Computed values

Calculations on the cubic MgAl2O4(100)/cubic SiGe(110) interface, lattice match 2 with r²SCAN+rVV10 with HSE06 band edges yield a hole barrier from MgAl2O4 into SiGe of -4.73 eV and an electron barrier from SiGe into MgAl2O4 of 1.54 eV.

With r²SCAN+rVV10, we obtain for triclinic HfZrO4(001) [baddeleyite (001)] on top of monoclinic YTaO4(001) an ideal work of separation of 2.87 J m-2, a minimum atom–atom distance between film and substrate of 2.18 angstrom and an interface dipole (ID) of -0.0253 eV.

Calculations on Fm-3m LaP(100) on Pm-3m RbMnF3(100) with r²SCAN+rVV10 with HSE06 band edges yield a hole barrier from LaP into RbMnF3 of 3.10 eV and an electron barrier from RbMnF3 into LaP of -2.31 eV.

With r²SCAN, we obtain for N dissolved in Cu at 600 K a Gibbs free energy of grain boundary segregation of -0.605 eV, an E_seg,min of -0.872 eV and a lattice volume expansion per solute atom of 9.88 Å3.

Calculations on zircon-type HfSiO4(110) covered by cubic HfC(100) with r²SCAN+rVV10 with HSE06 band edges (remark: this method failed a lab check: a barrier's change between two metals on one substrate) yield an electron injection barrier of 2.44 eV and a hole injection barrier of 4.85 eV.

Calculations on tetragonal Dy2O2Te(103) covered by fcc Au(111) with r²SCAN+rVV10 with HSE06 band edges (remark: this method failed a lab check: a barrier's change between two metals on one substrate; 4f levels left out) yield an electron injection barrier of 0.921 eV and a hole injection barrier of 0.747 eV.

With r²SCAN+rVV10, we obtain for the Ir(001)/baddeleyite-type ZrO2(−111) interface an interface spacing of 1.53 angstrom.

With r²SCAN+rVV10, we obtain for orthorhombic Si2CN4(100) on top of tetragonal CuGaTe2(110) an ideal work of separation of 0.801 J m-2, a minimum atom–atom distance between film and substrate of 1.91 angstrom and an interface dipole (ID) of 0.704 eV.

With r²SCAN+rVV10, we obtain for fcc Cu(100) on top of hexagonal GaN(10-10), lattice match 2 (remark: this method failed a lab check: work of separation) an ideal work of separation of 2.13 J m-2.

Calculations on tetragonal AgAlSe2(101) covered by tetragonal FePt(101) with r²SCAN+rVV10 with HSE06 band edges (remark: this method failed a lab check: a barrier's change between two metals on one substrate) yield an electron injection barrier of 0.745 eV and a hole injection barrier of 1.57 eV.

With r²SCAN+rVV10, we obtain for orthorhombic BeSiN2(100) on top of tetragonal NbO2(100) an ideal work of separation of 1.76 J m-2, a minimum atom–atom distance between film and substrate of 1.59 angstrom and an interface dipole (ID) of 0.917 eV.

Calculations on C2/c SrAl4O7(110) on P63/mmc MoSe2(0001) with r²SCAN+rVV10 with HSE06 band edges yield a hole barrier from SrAl4O7 into MoSe2 of -1.35 eV and an electron barrier from MoSe2 into SrAl4O7 of 2.84 eV.

With r²SCAN+rVV10 with HSE06 band edges, we obtain for tetragonal ZrO2(001) covered by CrB-type NiB(010) (remark: this method failed a lab check: a barrier's change between two metals on one substrate) an electron injection barrier of 1.59 eV and a hole injection barrier of 4.10 eV.

With r²SCAN+rVV10, we obtain for orthorhombic NiSi(111) on top of hexagonal Ru(10-11), lattice match 2 an ideal work of separation of 5.15 J m-2, a minimum atom–atom distance between film and substrate of 2.29 angstrom and a work function difference (NiSi minus Ru) of -0.230 eV.

Calculations on Pm-3m YMg(100) on P-4m2 AlInAs2(100) [zincblende (110)], fit 2 with r²SCAN+rVV10 yield a minimum atom–atom distance between film and substrate of 2.64 angstrom and an interface dipole (ID) of -1.43 eV.

With r²SCAN+rVV10, we obtain for cubic C(110) on top of β-BaB2O4(11-20) a minimum atom–atom distance between film and substrate of 1.39 angstrom.

Calculations on B2Fe5Si (space group #140) (double counting: fixed, kelvin: 600) with r²SCAN+DMFT at 600 K with a fixed double counting, paramagnetic yield a paramagnetic DMFT band gap of 0.0 eV. In the lab, B2Fe5Si (I4/mcm) shows a band gap of 0 eV (metallic, no gap).

With r²SCAN+rVV10, we obtain for P63/mmc Ta4AlC3(0001) on P-4m2 AlGaAs2(112) [zincblende (110)] a minimum atom–atom distance between film and substrate of 2.56 angstrom and an interface dipole (ID) of 0.698 eV.

With r²SCAN+rVV10, we obtain for the Ag(111)/baddeleyite-type ZrO2(001) interface (remark: this method failed a lab check: a work of adhesion's change between two substrates) an ideal work of separation of 0.750 J m-2, an adhesion energy Wad (capped at twice the metal's surface energy) of 0.751 J m-2 and a Young's contact angle of 113 deg. Experimentally, Ag on ZrO2 has a work of adhesion of 0.43 J/m² (liquid metal).

Calculations on the 2D heterostructure CaI2/WS2 with r²SCAN+rVV10 with HSE06 band edges yield an electron barrier from WS2 into CaI2 of 1.37 eV.

Calculations on the orthorhombic CsO(011)/trigonal SiO2(10-10) interface with r²SCAN+rVV10 with HSE06 band edges yield a hole barrier from CsO into SiO2 of 3.78 eV and an electron barrier from SiO2 into CsO of -0.857 eV.

Calculations on cubic ScPt(110) on top of oP10-CrB4(001) with r²SCAN+rVV10 yield an ideal work of separation of 3.50 J m-2, a minimum atom–atom distance between film and substrate of 2.27 angstrom and a work function difference (ScPt minus CrB4) of -1.14 eV.

Calculations on an amorphous Zr0.7Al0.3O1.85/GaN gate stack with r²SCAN with hybrid band edges (remark: a learned potential made the glass; this method failed a lab check: barrier for electrons) yield a conduction-band offset ΔEc (barrier for electrons) of 1.50 eV.

With r²SCAN+rVV10 with HSE06 band edges, we obtain for I-42d CuAlS2(110) on Cmcm YBO3(100) a hole barrier from CuAlS2 into YBO3 of 3.18 eV and an electron barrier from YBO3 into CuAlS2 of -0.806 eV.